Task: estimate the DFT-PBEsol result for orthorhombic CdMnZnS₃ [Imm2] (remark: not the ground state).
Answer: calculated band gap 0.57 eV

Q: What does HSE06@PBE give for monoclinic GaIn₂BP₄ [Pm]?
A: The calculated band gap is 0.82 eV.

Q: What does DFT (LDA) give for ScGa3O6 [R-3] (on the lattice of ScIn3O6)?
A: The calculated band gap is 1.89 eV.

Task: estimate the hybrid DFT (HSE06) result for CdZnSe2 [P3m1].
Answer: calculated band gap 1.49 eV
Experimentally, CdZnSe2 (alloy, F-43m) has a band gap of 2.1 eV (experimental value quoted from Adachi's 2009 compilation).

Q: What does DFT-PBE give for a sheet of VAsBr?
A: The calculated band gap is 0.00 eV.

Q: What does rev-vdW-DF2 give for MoSSe [P63mc] (+0.8% biaxial strain in the (0001) plane)?
A: The calculated band gap is 0.76 eV.
In experiments on MoSSe (Janus 1H monolayer, P3m1), the optical gap is 1.75 eV (monolayer, 77 K, photoluminescence).

Q: What does DFT-PBE give for HfSiO4 [I41/a] (on the lattice of HfGeO4)?
A: The calculated band gap is 4.51 eV.
Measurements on unstrained HfSiO4 (amorphous) find a band gap of 6.0 eV.

Task: estimate the PBE+rVV10L result for zinc-blende SiGe [F-43m].
Answer: calculated band gap 0.55 eV
Measurements on Si0.5Ge0.5 (alloy, amorphous) find an optical gap of 1.43 eV (film, hydrogenated a-Si,Ge:H, about 50 at.% Ge, magnetron sputtered, Tauc plot).

Task: estimate the optB88-vdW result for trigonal CdGe₂Br₆ [P3̄m1].
Answer: calculated band gap 2.20 eV

Task: estimate the hybrid DFT (HSE06) result for SnSiO4 [Cmmm] (+1.5% biaxial strain in the (010) plane, other dimensions held).
Answer: calculated band gap 3.25 eV

Task: estimate the rSCAN result for monoclinic Na₃Y₃Se₅S [Cm] (at 1 GPa).
Answer: calculated band gap 2.27 eV

Task: estimate the DFT-PBEsol result for rhombohedral ordered In₀.₇₅Al₀.₂₅Sb [R3m] (+1.5% biaxial strain in the (0001) plane) (remark: doubtful: the gap is so narrow that the bands may be crossed or inverted).
Answer: calculated band gap 0.02 eV

Q: What does WC give for orthorhombic ordered Ta₅Ge₁.₅Si₁.₅ [Fmm2] (+2% uniaxial strain along [100])?
A: The calculated band gap is 0.00 eV.

Task: estimate the PBE0+D4 result for monoclinic CuAlCl₄ [P2/m].
Answer: calculated band gap 4.32 eV
As measured, CuAlCl4 (P-42c) has an optical gap of 4.39 eV (powder, diffuse reflectance).

Q: What does GW (G0W0@PBE) give for cubic ordered Ga₀.₇₅Al₀.₂₅N [P4̄3m] (+2% biaxial strain in the (001) plane)?
A: The calculated band gap is 3.37 eV.
Experimentally, Ga0.75Al0.25N (alloy) has an optical gap of 4.2 eV (film, nanostructure, 10 K, approximate absorption edge, waveguide layer in GaN quantum dot heterostructure, photoluminescence excitation).

Q: What does HSE06@PBE give for orthorhombic BaCl₂ [Pnma] (-3.6% biaxial strain in the (001) plane, other dimensions held)?
A: The calculated band gap is 6.04 eV.

Task: estimate the vdW-DF-C09 result for hexagonal InN.
Answer: calculated band gap 0.00 eV
When it is measured, the band gap is 0.7 eV (300 K, direct).

Q: What does DFT-PBE give for tetragonal ScInAl₂N₄ [I4̄] (+2% biaxial strain in the (001) plane, other dimensions held)?
A: The calculated band gap is 2.22 eV.

Task: estimate the GLLB-SC result for Tl5RbCl5Br [Pmmm] (-2.4% biaxial strain in the (001) plane).
Answer: calculated band gap 4.46 eV

Q: What does r2SCAN+rVV10+SOC give for rhombohedral LiYF₂I₂ [R3m]?
A: The calculated band gap is 1.37 eV.

Q: What does DFT-PBE give for eta-Hf3N2 [R-3m] (+2% uniaxial strain along [0001], other dimensions held)?
A: The calculated band gap is 0.00 eV.

Task: estimate the DFT-PBEsol result for tetragonal PbZnTe₂ [I4/mcm] (at 1 GPa).
Answer: calculated band gap 0.00 eV

Q: What does PW91 give for L10 TaIr?
A: The calculated band gap is 0.00 eV.

Task: estimate the HSE06@PBE result for a 2D sheet of Bi₃SbS₃Te₃.
Answer: calculated band gap 1.29 eV